Computed values

* Sc2InAlN4(110) (P4/mmm), 11.1 Å slab: HSE06 EA 2.89 eV
* CsIF6 (R-3), S substituting for F, 1 in 18: PBEsol theoretical largest spacing between adjacent energy levels near the Fermi level 2.836 eV, theoretical E_LUMO − E_HOMO 0.423 eV
* MnRuIrGe(110) (F-43m), 8.5 Å slab: PBEsol work function φ 4.84 eV
* Mg2In6Ga (Immm): MS-PBEl (remark: doubtful: it includes the strain energy of another functional's geometry) ΔE_mix vs. I4/mmm Mg8Ga and I4/mmm In8Ga -59.14 meV atom⁻¹
* BeHg5Te6(010) (Cm), 13.5 Å slab: HSE06 EA 4.11 eV
* CsRbCaH4 (Cmcm): HSE06 ρ 2.766 g cm⁻³, mean nearest-neighbor separation 2.506 Å, lattice parameter a 6.444 Å, b-axis lattice constant 15.19 Å, c-axis length 6.441 Å, mean interatomic distance between cesium and its 9 nearest neighbouring atoms 3.203 Å
* BaFe2B2O7 (R32): r2SCAN+rVV10 (remark: not the ground state) maximum spin magnetic moment on a single atom 3.848 μ_B
* Ta4CN (C2/m): PBEsol lowest zone-centre optic mode frequency (negative when imaginary) 116.0 cm^-1
* SrZn2InGa(100) (Imm2), 8.7 Å slab: r2SCAN+D4 (remark: doubtful: the cell isn't fully relaxed) work function φ 3.68 eV
* Zn2SiO4 (I-42d), Mo substituting for Si, 1 in 6: SCAN+rVV10 net magnetic moment of the simulation cell (spin only) 2.005 μ_B, maximum spin magnetic moment on a single atom 1.563 μ_B
* La6Ag5Al, (010)-oriented slab, approx. thickness: 8 Å, orientation: {110} (parent cubic basis), substitution: Au for outermost Ag: PBEsol mean nearest-neighbor separation 3.118 Å, thickness between the outermost atoms 5.287 Å, separation between a replacement atom and the closest atom in the rest of the thin film 2.996 Å
* Fe8Si(101) (I4/mmm), 9.3 Å slab: HISS (remark: doubtful) work function φ 3.85 eV
* ScInCrF6 (C2), neutral vacant F site (site 3 of 3), 27 atoms/cell: DSH theoretical largest spacing between adjacent energy levels near the Fermi level 3.647 eV, theoretical E_LUMO − E_HOMO 3.647 eV, net magnetic moment of the simulation cell (spin only) 13 μ_B, maximum spin magnetic moment on a single atom 3.534 μ_B
* TiVO4(010) (P2_1/m), 3.7 Å slab: HISS (remark: doubtful: it includes the strain energy of another functional's geometry) surface energy σ 0.46 J/m2
* PdGeTe (P2_13): HSE06 electronic density of states near the Fermi level (within about 0.4 eV) 0.243 states/eV per atom
* Ca2Pt2GaSn3(010) (Cm), 4.4 Å slab: PET-MAD-S 1.6 (machine-learned potential) surface energy σ 0.97 J/m2
* CoNi2(0001) (P-3m1), 6.0 Å slab: rVV10 net spin moment 1.06 μB per atom
* RhPt4 (R-3m): r²SCAN electronic density of states near the Fermi level (within about 0.4 eV) 1.498 states/eV per atom
* In7As5Sb2 (Cm), neutral F at an interstitial site, relative to the pure elements, supercell of 42 atoms: r²SCAN formation enthalpy -2.48 eV
* La2Pt3SnSi4 (P-4m2), neutral Pt on the Si site (site 2 of 3), relative to the pure elements, supercell of 30 atoms: MACE-MPA-0 (machine-learned potential) formation enthalpy 0.92 eV
* Mn2AuN(11-20) (R-3m), 7.2 Å slab: PBEsol net spin moment 1.27 μB per atom
* Ni3Sn (I4/mmm): PBEsol volume 12.4 A^3/atom [measured: Ni3Sn (Fm-3m): volume = 13.37 Å³/atom (diffraction)]
* AgBr3 (R-3m), (11-20) surface, 12.5 Å film: HSE06 EA 5.43 eV
* HfCoSi (I4/mmm), (100) surface, 3.7 Å film: PBEsol surface energy σ 2.64 J/m2